Calculated properties

* Sc2Ta2Al3GaSi4 (C2, monoclinic): PBE formation energy -0.28 eV per atom
* CsRbBi2F8 (P2/m, monoclinic): PBEsol volume 18.9 Å³ per atom
* (10-10)-oriented Ti2CN surface (R-3m, rhombohedral), 3.5 Å film: r2SCAN+rVV10 (remark: doubtful: it includes the strain energy of another functional's geometry) surface energy 3.17 J/m²
* GaAl4P5 (Cm, monoclinic), In incorporated on the Al sublattice (In_Al) (site 1 of 4), 1 in 12: PET-MAD-S 1.6 (machine-learned potential) substitution energy 0.85 eV
* Sn3Si3N8 (Pm), neutral Si-on-Sn antisite (site 2 of 3), 28-atom cell, from the pure elements: PET-OMat-S (machine-learned potential) formation energy -3.80 eV
* CoNiSi4 (P4/mmm), (101) surface, 12.4 Å film: PBE surface energy 1.30 J/m²
* (11-20)-oriented CuInPI surface (R3m, rhombohedral), 10.3 Å film: HSE06+D4 calculated band gap 1.82 eV
* Sb2GaP2As (Cm, monoclinic), atomically thin sheet, 1 layer: PBEsol+D3(BJ) (remark: doubtful) ionization potential 4.04 eV
* BaCaZnN2 (Cmcm, orthorhombic): MACE-MPA-0 (machine-learned potential) volume 20.0 Å³ per atom
* LuNbO4 (I41/amd): r2SCAN calculated band gap 4.49 eV
* HfZrTiN3 (Imm2, orthorhombic): r2SCAN (remark: doubtful: it includes the strain energy of another functional's geometry) formation energy -1.89 eV per atom
* Ga5As4Sb (Imm2), (100) surface, 4.1 Å film: PBE calculated band gap 1.40 eV
* beta-MgCl2 (P-3m1, trigonal): PBE+D3 volume 22.7 Å³ per atom [observed: volume = 22.68 Å³/atom (diffraction)]
* WS2, vanadium incorporated on the W sublattice in a sheet, 8.33% V: HSE06 (remark: doubtful: the k-mesh, or the interpolation on it, may be too coarse) calculated widest gap near the Fermi level 1.724 eV, calculated gap between filled and empty levels 0.390 eV, net spin moment of the cell 1 μB
* CoNiCu4 (R-3m), Ga substituting for Ni, 1 in 4: PBEsol lattice constant a 3.845 Å, lattice constant c 18.77 Å, mean distance from the doped site to its 8 nearest neighbours 2.403 Å, change in volume per atom 1.492 %
* Sc4Ir7Si6 (Im-3m, cubic): PBEsol density of states within about 0.4 eV of the Fermi level 0.425 states/eV per atom